According to r2SCAN meta-GGA, LaZnAl3 (I4mm) has a states at the Fermi level per eV per atom of its element (La 5d) of 0.39, a states at the Fermi level per eV per atom of its element (La 4f) of 0.11, a states at the Fermi level per eV per atom of its element (Zn 3d) of 0.009 and a states at the Fermi level per eV per atom of its element (Al 3p) of 0.17.
According to r²SCAN+rVV10 shifted to the HSE06 gap, MgP$_4$O$_6$Cl$_{10}$ (P$\bar{1}$) has an onset of direct absorption at 1 per μm of 5.84 eV, a calculated onset above band gap of 0.35 eV, an onset of direct absorption at 10 per μm of 7.21 eV, a direct absorption at 589 nm of 0.00 per μm and an efficiency of an ideal solar cell 0.5 μm thick by direct absorption of 0.0 %.
At the r2SCAN meta-GGA level, Ca$_6$Mg$_5$Al (Immm) shows a unscreened plasma energy of free electrons of 4.44 eV, a least unscreened plasma energy over polarisations of 4.24 eV, a lowest plasmon of 10.10 eV, a plasmonic quality −ε1/ε2 at 633 nm of 0.52, a sunlight absorbed by an opaque piece of 32 % and a daylight through a 10 nm film of 37 %.
At the r2SCAN meta-GGA level, Zr$_4$FeRh$_3$ (P4/mmm) shows a formation energy of -0.63 eV per atom.
According to r2SCAN meta-GGA, LiMnNpO$_6$ (P4$_2$nm) has a sizes of spin moments (with spin-orbit coupling, Mn) of 2.43 μB.
At the r2SCAN meta-GGA level, NbNi$_4$Ag (F$\bar{4}$3m) shows a nearest neighbours (Ni–Ni) of 2.36 Å, a nearest neighbours (Nb–Ni) of 2.77 Å and a nearest neighbours (Ni–Ag) of 2.77 Å.
At the r2SCAN meta-GGA level, FrBa$_2$Nb$_3$O$_{10}$ (P4/mmm) shows a volume of 15.7 Å³ per atom.
At the r2SCAN meta-GGA level, Y$_2$NiSe (Cmcm) shows a resistivity times mean free path along worst axis of 46.0 ×10⁻¹⁶ Ω m².
At the r²SCAN+rVV10 level, IrIn$_3$F (Cmmm) shows an elastic constant (C44) of 8.1 GPa, an elastic constant (C55) of 4.7 GPa and an elastic constant (C66) of 7.0 GPa.
At the r2SCAN meta-GGA level, La$_4$Pd$_{12}$In (Im$\bar{3}$m) shows a permittivity at 633 nm (ε1) of 8.4 and a permittivity at 633 nm (ε2) of 18.
According to r2SCAN meta-GGA, LaHfNi$_2$ (P4/mmm) has a states at Fermi level with spin-orbit coupling of 0.82 per eV per atom and a cohesive energy with spin-orbit coupling of 5.06 eV/atom.
According to r²SCAN+U shifted to the HSE06 gap, orthorhombic La$_2$CoO$_4$ (Cmce) has a refractive index at 589 nm (along a) of 2.17, a refractive index at 589 nm (along b) of 2.23 and a refractive index at 589 nm (along c) of 2.22.
According to r2SCAN meta-GGA, Ni$_5$Si$_2$P$_3$ (Pbca) has a volume of 12.3 Å³ per atom. Measurements on it find a volume of 12.50 Å³/atom (diffraction).
At the r2SCAN meta-GGA level, MnNiSb$_4$ (P2/m) shows a quadrupole coupling size (Ni) of 1.78 MHz and a highest NQR line (Ni) of 0.955 MHz.
According to r2SCAN meta-GGA, Sc$_2$ZrNiAg$_2$Al$_3$ (Amm2) has a mean Bader basin volume (Sc) of 11.7 Å³, a mean Bader basin volume (Zr) of 15.9 Å³, a mean Bader basin volume (Ni) of 26.1 Å³, a mean Bader basin volume (Ag) of 28.1 Å³ and a mean Bader basin volume (Al) of 12.8 Å³.
At the r²SCAN + spin-orbit coupling level, RbLiGa2Cl8 (R-3) shows a valence spin splitting of 0.00 meV, a valence spin splitting coefficient α of 0.00 eV Å, a conduction spin splitting of 0.00 meV and a conduction spin splitting coefficient α of 0.00 eV Å.
According to r2SCAN meta-GGA, Rb$_2$NaCdF$_6$ (Fm$\bar{3}$m) has an interband ε2 (3 eV) of 0.00 and an interband ε2 (5 eV) of 0.00.
At the r²SCAN+rVV10 level, the 151Eu Mössbauer spectrum of EuCl$_2$·2H$_2$O (C2/c) shows an isomer shift against EuF3 (Eu) of -14.6 mm/s, a quadrupole coupling (Eu) of 11.42 mm/s, a field gradient Vzz (Eu) of 9.09 ×10²¹ V/m² and a field gradient's asymmetry (Eu) of 0.26.
At the r²SCAN+rVV10 level, CuIn$_2$Se$_3$I (Cm) shows a mean Bader basin volume (Cu) of 15.9 Å³, a mean Bader basin volume (In) of 21.2 Å³, a mean Bader basin volume (Se) of 32.4 Å³ and a mean Bader basin volume (I) of 42.5 Å³.
At the r2SCAN meta-GGA level, Ir$_3$Ga (I4/mmm) shows a mean Bader charge (Ir) of -0.30 e and a mean Bader charge (Ga) of 0.90 e.
According to r²SCAN+rVV10, Ba$_2$CdAsP (Cmc2$_1$) has an electrons per atom (filled shells, Ba 5p) of 6.0, a band centre from the valence band top (filled shells, Ba 5p) of -13.13 eV, an electrons per atom (filled shells, Cd 4d) of 10, a band centre from the valence band top (filled shells, Cd 4d) of -8.60 eV, an electrons per atom (filled shells, As 4s) of 1.8 and a band centre from the valence band top (filled shells, As 4s) of -9.44 eV.
According to r2SCAN meta-GGA, V$_3$Pd$_2$Pt$_3$ (Immm) has a resistivity times mean free path along worst axis of 25.1 ×10⁻¹⁶ Ω m².
According to r²SCAN+U, Mg$_2$CrTa$_2$O$_8$ (P$\bar{1}$) has a formation energy of -2.97 eV per atom.
At the r2SCAN meta-GGA level, Pd3Te2 (Ibam) shows a mean Bader charge (Pd) of -0.13 e and a mean Bader charge (Te) of 0.19 e.